First-principles data

[PET-OMat-S (machine-learned potential)] altaite (lead telluride): cell volume per atom = 35.5 Å^3/atom [expt.: volume = 33.60 Å³/atom (diffraction)]
[LDA] TiVO4 in C2/c, #15: total magnetic moment per atom = 0.17 μ_B/atom
[WC] PtFe in R-3m, #166: mean density of states in a window of roughly ±0.2 eV centred on E_F = 0.757 states/eV per atom, ⟨v_F⟩ = 4.479 10⁵ m/s, degree of spin polarisation around E_F = -52.85 %, maximum local spin moment = 2.893 Bohr magnetons [expt.: PtFe (P4/mmm): ordered moment = 2.8 μB (for Fe)]
[PBEsol] barium stannate in Pm-3m, #221, pressure: 8 GPa: cell volume per atom = 13.5 Å^3/atom [expt.: BaSnO3 (Pm-3m) at ambient pressure: volume = 13.87 Å³/atom (diffraction)]
[LDA] MoSeTe, sheet: lowest q = 0 optical phonon frequency ν_opt (minus sign if imaginary) = 136.9 cm-1
[PBEsol] O3-sodium cobalt oxide: computed minimum direct energy gap = 0.930 eV
[PBE] HfPdNi2Ge2 in P4mm, +1.2% shear strain between [100] and [001]: mean density of states in a window of roughly ±0.2 eV centred on E_F = 0.994 states/eV per atom
[LDA] RbScF4 in P4/mbm, #127: cell volume per atom = 15.6 Å^3/atom
[PBE+U] Ba2VGe2O8 in P4bm, #100: cell volume per atom = 16.3 Å^3/atom
[r2SCAN] W2Mo in Fmmm, +0.75% uniaxial strain along [010]: d_max from W to its first coordination shell = 2.753 Å, mean transverse strain ε_trans = -0.204 %
[MACE-MPA-0 (machine-learned potential)] CuMn7C2 in P4/mmm, #123: elastic stiffness c44 = 60.47 GPa
[PBEsol] PbHgSe2, sheet, ε_biax = +0.75% in plane (remark: doubtful): VBM depth below vacuum = 5.86 eV
[PBE] PtNi5 in Pmmm, #47, uniaxial strain ∥ [001]: -3%: mean density of states in a window of roughly ±0.2 eV centred on E_F = 1.605 states/eV per atom, degree of spin polarisation around E_F = -74.79 %, maximum local spin moment = 0.690 Bohr magnetons, E(ε) − E(0) = 8.672 meV/atom, uniaxial stress (tension positive) = -8.232 GPa
[PBE] barium disilicide in P6/mmm, #191, pressure: 1 GPa: mean density of states in a window of roughly ±0.2 eV centred on E_F = 0.601 states/eV per atom
[PBE+D3] BiSbSeTe2 in C2/m, #12, C2/m configuration, 56% heteroatomic pairs: cell volume per atom = 32.4 Å^3/atom
[rev-vdW-DF2] NbMoS2Se2 in P-6m2, #187, (0001) in-plane biaxial strain of -3%: mean density of states in a window of roughly ±0.2 eV centred on E_F = 0.509 states/eV per atom, E(ε) − E(0) = 26.99 meV/atom, mean in-plane normal stress in the tension-positive convention = -7.353 GPa
[HSE06@PBE] ordered Mg0.5Zn0.5O in P3m1, #156, (0001) in-plane biaxial strain of -1%: computed E_gap = 3.30 eV [expt.: Mg0.5Zn0.5O (alloy): band gap = 4.5 eV (film, metastable solid solution)]
[r2SCAN] BaSrZr2O6 in Amm2, #38: cell volume per atom = 14.6 Å^3/atom
[PBE+D4] ZnTe in R3m: computed minimum direct energy gap = 1.310 eV [expt.: ZnTe (cubic, F-43m): band gap = 2.26 eV (300 K)]
[r2SCAN] LiSbSe2 in Pmmn, #59: cell volume per atom = 23.4 Å^3/atom
[rev-vdW-DF2] W4PCl in P4mm, #99: density = 12.93 g cm⁻³, nearest-neighbor distance averaged over all atoms = 2.667 Å, lattice parameter a = 3.148 Å, lattice parameter c = 10.39 Å, mean distance between the chlorine site and the 13 closest atoms = 3.188 Å
[PBEsol] FeZn3C4 in Immm, #71: lattice parameter a = 3.488 Å, b-axis length = 4.290 Å, lattice parameter c = 10.48 Å, density = 6.354 g cm⁻³, nearest-neighbor distance averaged over all atoms = 1.761 Å, shortest bond length from Zn to its first coordination sphere = 2.181 Å
[PW91] tantalum disulfide, sheet: electron work function = 5.99 eV
[r2SCAN] AuAlTeSe in P4/nmm, #129, (001) in-plane biaxial strain of -1.5%: mean density of states in a window of roughly ±0.2 eV centred on E_F = 0.200 states/eV per atom
[PBE+U] Ag2MnI6O18 in P3, #143: lattice parameter a = 9.739 Å, lattice parameter c = 5.484 Å
[PBE+D3(BJ)] MgCd2SnO4 in Amm2, #38: hole effective mass m_h* harmonically averaged over directions = 0.654 m₀
[MACE-MPA-0 (machine-learned potential)] PtNi3Si4 in Pm, +0.5% biaxial strain in the (001) plane: E(ε) − E(0) = 0.467 meV/atom, mean in-plane normal stress in the tension-positive convention = 1.147 GPa
[r2SCAN] SbNbP2Cl2 in P3m1, #156: mean density of states in a window of roughly ±0.2 eV centred on E_F = 0.488 states/eV per atom
[PBE0@PBE] Cd3S2Se in P3m1, #156, (0001) in-plane biaxial strain of -1%: computed E_gap = 2.21 eV
[PBEsol] SnI2, sheet: nearest-neighbor distance averaged over all atoms = 3.163 Å, thickness d from the bottommost to the topmost atom = 3.684 Å, lattice parameter a = 4.455 Å, mean distance between the tin site and the 6 closest atoms = 3.163 Å
[r2SCAN] Y3AlO6 in Cm: computed minimum direct energy gap = 4.632 eV
[r2SCAN] rock-salt strontium sulfide: computed minimum direct energy gap = 3.396 eV [expt.: smallest direct gap = 4.83 eV (NaCl type, single crystal, 2 K, direct gap at X point)]